Simulation summary

InLiSe (C2/m, No. 12)
functional: MACE-MPA-0 (machine-learned potential)
volume: 29 Å³/atom

As4SeO (Pc, No. 7)
functional: r2SCAN+D3(BJ)
volume: 20 Å³/atom

rock-salt ScN (Fm-3m), +1.2% uniaxial strain along [110]
functional: DFT (PBEsol)
remark: without LO-TO splitting
highest zone-center phonon frequency: 315 cm-1
experiment: ScN (Fm-3m): highest zone-centre phonon 340.7 cm⁻¹ (film, spectroscopic ellipsometry)

KLiNb2O6 (R3m, No. 160)
functional: DFT (PBE)
remark: doubtful
hole mass (harmonic mean over directions): 2.282 m_e

Hf3W3Zr2C4 (P3m1), +2.4% biaxial strain in the (0001) plane
functional: PET-MAD-S 1.6 (machine-learned potential)
energy relative to the unstrained cell: 18.99 meV/atom
mean in-plane stress, positive in tension: 8.386 GPa

PbGeS2Se2, sheet, +1.6% biaxial strain in its plane
functional: PET-MAD-S 1.6 (machine-learned potential)
energy relative to the unstrained cell: 5.311 meV/atom
mean in-plane stress, positive in tension: 1.295 N/m

CdZn2O3 (Imm2, No. 44), +1.5% (001) biaxial strain
functional: PET-MAD-S 1.6 (machine-learned potential)
energy relative to the unstrained cell: 1.175 meV/atom
mean in-plane stress, positive in tension: 0.908 GPa

In2Ga2SeSTe2, freestanding sheet
functional: PBEsol+D3(BJ)
remark: doubtful
ionization energy: 5.5 eV